First-principles data

We ran r²SCAN+D3(BJ) on a neutral vacant Al site in orthorhombic Al1 B4 Mg1 (Immm) (simulation box of 24 atoms) and found that its near-Fermi-level density of states (DOS, window half-width ≈ 0.4 eV) is 0.200 states/eV per atom. We ran RPBE on cubic Au1 Ir1 Mo6 (Pm-3) (remark: doubtful: the average over energy may be far from the value at the Fermi level itself, and can even change the other way) and found that its near-Fermi-level density of states (DOS, window half-width ≈ 0.4 eV) is 1.034 states/eV per atom. We ran rVV10 on CdPd15Si8 (Cm) and found that its near-Fermi-level density of states (DOS, window half-width ≈ 0.4 eV) is 0.244 states/eV per atom. We ran r2SCAN on a neutral S vacancy (site 1 of 3) in NbWS3Se (P3m1) (24-atom cell) (remark: doubtful) and found that its near-Fermi-level density of states (DOS, window half-width ≈ 0.4 eV) is 0.406 states/eV per atom. We ran rev-vdW-DF2 on trigonal C2 Hg1 Tl2 (P-3m1) and found that its near-Fermi-level density of states (DOS, window half-width ≈ 0.4 eV) is 0.520 states/eV per atom. When a neutral H interstitial in MoSi2-type Hf2Cu (I4/mmm) (under -0.8% of biaxial strain in the (001) plane, 27-atom cell) is calculated with rev-vdW-DF2, the near-Fermi-level density of states (DOS, window half-width ≈ 0.4 eV) is 0.577 states/eV per atom. When rhombohedral Cl1 P1 Pb1 Sn1 (R3m) is calculated with r²SCAN+rVV10, the near-Fermi-level density of states (DOS, window half-width ≈ 0.4 eV) is 0.067 states/eV per atom. We ran LDA on antiperovskite Mn3AgN and found that its near-Fermi-level density of states (DOS, window half-width ≈ 0.4 eV) is 0.788 states/eV per atom, its spin polarisation near the Fermi level is -7.38 % and its maximum local spin moment is 3.184 Bohr magnetons. In the lab, it shows an ordered moment of 3.1 μB (powder, for Mn, 4.2 K, neutron diffraction). When trigonal C2 N3 Nb2 W3 (P3m1) is calculated with WC, the near-Fermi-level density of states (DOS, window half-width ≈ 0.4 eV) is 0.286 states/eV per atom. We ran PBEsol on a nanosheet of Nb1 S4 W1 and found that its near-Fermi-level density of states (DOS, window half-width ≈ 0.4 eV) is 0.437 states/eV per atom. We ran PBE on a neutral Pt vacancy in PtTe2 (P-3m1) (27-atom cell) and found that its near-Fermi-level density of states (DOS, window half-width ≈ 0.4 eV) is 0.436 states/eV per atom. When Pb3SiSn4 (Cm) is calculated with vdW-DF-C09, the near-Fermi-level density of states (DOS, window half-width ≈ 0.4 eV) is 0.189 states/eV per atom and the ΔH_mix relative to SiSn (Cm) and PbSn (Cm) is 51.04 meV atom⁻¹. We ran LDA on Mn substituting for Cu (next to 2 Ag, 6 Cu and 4 Pt) in orthorhombic Ag1 Cu2 Pt1 (Pmm2) (25% Mn doping) and found that its near-Fermi-level density of states (DOS, window half-width ≈ 0.4 eV) is 0.417 states/eV per atom, its spin polarisation near the Fermi level is -3.87 %, its total spin moment ms of the cell is 4.126 Bohr magnetons and its maximum local spin moment is 3.539 Bohr magnetons. We ran PBE+D3(BJ) on In substituting for W in hexagonal S4 V1 W1 (P-6m2) (sublattice concentration 1/4) and found that its near-Fermi-level density of states (DOS, window half-width ≈ 0.4 eV) is 0.529 states/eV per atom, its spin polarisation near the Fermi level is -16.65 %, its total spin moment ms of the cell is 2.995 Bohr magnetons and its maximum local spin moment is 0.723 Bohr magnetons. When K substituting for La (8-fold site) in hexagonal La5 Pb3 (P63/mcm) (sublattice concentration 1/20) is calculated with PBE, the near-Fermi-level density of states (DOS, window half-width ≈ 0.4 eV) is 1.015 states/eV per atom. When Y substituting for Zr in a sheet of Se1 Te1 Zr1 (25% Y doping) is calculated with SCAN (remark: doubtful), the near-Fermi-level density of states (DOS, window half-width ≈ 0.4 eV) is 0.207 states/eV per atom. We ran r2SCAN on NbSi2 (P3212) (remark: doubtful: the average over energy may be far from the value at the Fermi level itself, and can even change the other way) and found that its near-Fermi-level density of states (DOS, window half-width ≈ 0.4 eV) is 0.301 states/eV per atom. We ran PBE on Ag substituting for Mg (site 1 of 3) in hexagonal Mg7 Ti1 (P-6m2) (sublattice concentration 1/21) and found that its near-Fermi-level density of states (DOS, window half-width ≈ 0.4 eV) is 0.687 states/eV per atom, its spin polarisation near the Fermi level is 14.18 % and its maximum local spin moment is 1.135 Bohr magnetons. When orthorhombic Ni1 Sc1 Si1 (Pnma) is calculated with r2SCAN, the near-Fermi-level density of states (DOS, window half-width ≈ 0.4 eV) is 0.451 states/eV per atom. We ran PBE on Pb substituting for In (site 1 of 3) in Au4In7Sn (P-43m) (1 in 14) and found that its near-Fermi-level density of states (DOS, window half-width ≈ 0.4 eV) is 0.384 states/eV per atom. When cubic H3 Mg1 Ni1 (Pm-3m) is calculated with PBE, the near-Fermi-level density of states (DOS, window half-width ≈ 0.4 eV) is 0.124 states/eV per atom. When Zn substituting for Al (next to 8 Al, 3 Mo and 1 Ti) in monoclinic Al6 Mo1 Ti1 (C2/m) (sublattice concentration 1/18) is calculated with PBEsol, the near-Fermi-level density of states (DOS, window half-width ≈ 0.4 eV) is 0.311 states/eV per atom. We ran WC on P substituting for C (site 3 of 4) in monoclinic C6 Nb1 Ta5 (P2/m) (8.33% P doping) and found that its near-Fermi-level density of states (DOS, window half-width ≈ 0.4 eV) is 0.301 states/eV per atom. When cubic Hg1 Zr3 (Pm-3n) is calculated with PBEsol, the near-Fermi-level density of states (DOS, window half-width ≈ 0.4 eV) is 0.792 states/eV per atom. We ran LAK on rhombohedral Ag1 Au4 Cu1 Sn6 (R3) and found that its near-Fermi-level density of states (DOS, window half-width ≈ 0.4 eV) is 0.340 states/eV per atom. When hexagonal Co1 Fe1 Sn2 (P6/mmm) is calculated with LDA, the near-Fermi-level density of states (DOS, window half-width ≈ 0.4 eV) is 1.002 states/eV per atom, the spin polarisation near the Fermi level is -20.37 % and the maximum local spin moment is 1.749 Bohr magnetons. We ran r2SCAN on a neutral Te interstitial in Hf2SSeTe2 (Cm) (36-atom cell) and found that its near-Fermi-level density of states (DOS, window half-width ≈ 0.4 eV) is 0.125 states/eV per atom. We ran r²SCAN+rVV10 on tetragonal C1 Hf1 N1 Ti1 (I-4m2) and found that its near-Fermi-level density of states (DOS, window half-width ≈ 0.4 eV) is 0.272 states/eV per atom. When trigonal Ge7 Pb1 (P3m1) is calculated with LDA, the near-Fermi-level density of states (DOS, window half-width ≈ 0.4 eV) is 0.130 states/eV per atom. We ran PBEsol on Sn substituting for Pd in L12 ScPd3 (Pm-3m) (1 in 24) and found that its near-Fermi-level density of states (DOS, window half-width ≈ 0.4 eV) is 0.295 states/eV per atom. When trigonal Se3 Ta1 Te1 W1 (P3m1) is calculated with r2SCAN (remark: doubtful), the near-Fermi-level density of states (DOS, window half-width ≈ 0.4 eV) is 0.397 states/eV per atom. When Sb substituting for Si (site 2 of 2) in G-phase V6Ni16Si7 (sublattice concentration 1/7) is calculated with optB86b-vdW, the near-Fermi-level density of states (DOS, window half-width ≈ 0.4 eV) is 0.956 states/eV per atom, the spin polarisation near the Fermi level is 15.61 %, the total spin moment ms of the cell is 8.362 Bohr magnetons and the maximum local spin moment is 1.043 Bohr magnetons.